Formula, Space group, System, observed, Theory, Result
matlockite-type bismuth(III) oxyiodide, -, -, "volume = 24.34 Å³/atom (295 K, diffraction)", HSE06+D3, atomic volume 23.2 Å3/atom
orthorhombic cadmium diphosphide, -, -, CdP2 (phase not stated): band gap = 2.02 eV, HSE06 with spin-orbit coupling, HSE06 spin-splitting energy ΔE at the CBM 12 meV; bandgap calculated using HSE06 with SOC 2.11 eV; HSE06 spin-splitting energy ΔE at the VBM 0.000 meV; offset of the smallest direct gap above the band gap from the HSE06 hybrid functional with spin-orbit interaction 0.46 eV; valley splitting at the valence band maximum (HSE06) 0.000 meV
Mg2Tl, I4_1/amd, -, -, DFT-r2SCAN, heat of formation -0.03 eV atom⁻¹
V2O5 (divanadium pentoxide), Pnma, -, "V2O5 (Pmmn): formation enthalpy = -1550 kJ/mol (298 K, Kubaschewski thermochemical tables)", r2SCAN+rVV10, heat of formation -2.48 eV atom⁻¹
CuMnSe2Tl, I-4m2, -, -, "r2SCAN, averaged at 300 K", average hole effective mass 1.01 m0
LaRh3Si2, P6/mmm, -, -, DFT-r2SCAN, ω_max(Γ) without LO-TO splitting 394 cm⁻¹; wavenumber of the softest optical phonon 62 cm⁻¹; vibrational frequency of lanthanum moving in phase with its own copies 96 cm⁻¹
PtS2 (platinum disulphide), Pnnm, temperature: 300, -, "Boltzmann equation in PET-MAD, on a structure that the potential relaxed and DFT didn't", "ratio of coherences' conductivity κC to total lattice thermal conductivity at 300 K (Boltzmann equation, machine-learned force field) 1 %; 4ph share of the total scattering rate of heat-carrying phonons at 300 K (phonon BTE with an ML potential) 6 %; thermal-conductivity-weighted median phonon mean free path at 300 K from the BTE with a machine-learning interatomic potential 60.6 nm"
layered antiperovskite Br3Li7O2, -, -, -, r2SCAN+rVV10, ⁷Li QCC 0.585 MHz